Computed values

Zr5SiN8 (space group R-3m) was studied in PET-OMAD-S (machine-learned potential), where its second-order elastic constant C11 equals 306.8 GPa, its second-order elastic constant C12 equals 201.9 GPa, its second-order elastic constant C13 equals 143.9 GPa, its second-order elastic constant C33 equals 293.2 GPa and its second-order elastic constant C44 equals -14.74 GPa.

Within DFT-LDA, Zn5SSe3Te (space group Imm2) (-1.6% biaxial strain in the (001) plane) is found to have a calculated minimum vertical band gap of 0.721 eV.

TaNb3CB3 (space group R3m) was studied in MACE-MPA-0 (machine-learned potential), where its ΔHf equals -0.59 eV per atom.

Within PET-OMat-S (machine-learned potential), monoclinic Au2SiS3 (space group Cc, No. 9) is found to have a wavenumber of the lowest-lying optical phonon at the Brillouin zone centre (negative if imaginary) of 20.37 1/cm.

Within GGA-PBEsol, orthorhombic NbW3O8 (space group Cmmm, No. 65) is found to have a volume per atom of 11.2 Å³/atom.

tetragonal PrBi2O4Br (space group P4/mmm, No. 123) (fixed PrBi2O4I cell) was studied in GGA-PBEsol, where its total magnetic moment per atom equals 0.23 μB/atom.

Within GGA-PBE, anatase TiO2 (space group I41/amd) (+1.2% biaxial strain in the (001) plane) (remark: without LO-TO splitting) is found to have a highest phonon wavenumber at q = 0 (without LO–TO splitting) of 576 1/cm. When unstrained TiO2 (anatase, I41/amd) is measured, the highest zone-centre phonon is 639 cm⁻¹ (powder, Raman).

Within GGA-PBE, monoclinic Sn4Ge3 (space group C2/m, No. 12) (-1.2% (010) biaxial strain) is found to have an average DOS within approximately ±0.2 eV of the Fermi level of 0.463 states/eV per atom and an average in-plane stress (σxx + σyy)/2 (tensile > 0) of -0.600 GPa.